First-principles data

We ran TASK on MoCoP (space group Pnma) and found that its computed band gap is 0.00 eV.
We ran HSE06 on a (100)-oriented surface of CaMgSb₂ (space group Pmmn) (film thickness 8.7 Å) and found that its computed band gap is 0.44 eV.
We ran HSE06 on a (001)-oriented surface of Pd₈InSn₂ (space group Immm) (film thickness 6.1 Å) and found that its computed band gap is 0.00 eV.
We ran HSE06+D3(BJ) on a 2D sheet of Zr₂VSe₆ (space group R3̄) (2L) (remark: doubtful) and found that its computed band gap is 0.23 eV.
We ran HISS on the (110) surface of MgNi2Al (space group Fm-3m) (6.2 Å film) and found that its computed band gap is 0.00 eV.
We ran HLE17 on SnIn₂Te₄ (space group C2/m) and found that its computed band gap is 0.00 eV.
When a (112̄0)-oriented surface of KBiSTe (space group R3m) (film thickness 6.4 Å) is calculated with HSE06, the computed band gap is 1.66 eV.
When a (110)-oriented slab of Fe₂PtAu (t ≈ 8 Å, outermost Au atoms replaced with Ag) is calculated with v2-sregTM, the computed band gap is 0.00 eV.
We ran BEEF-vdW on a (101̄0)-oriented surface of TiNbGe (space group P6̄2m) (film thickness 17.8 Å) and found that its computed band gap is 0.00 eV.
When Sn₂Ge₄Te₅S (space group Pm) is calculated with HSE06, the computed band gap is 0.39 eV.
In experiments on bulk ZrS2 (1T, P-3m1), the band gap is 1.7 eV. We ran r2SCAN+rVV10 on a (100)-oriented surface of ZrS₂ (space group P2₁/m) (film thickness 9.6 Å) and found that its computed band gap is 1.36 eV.
We ran LDA on Pt2Ni5 (space group I4/mmm) and found that its computed band gap is 0.00 eV.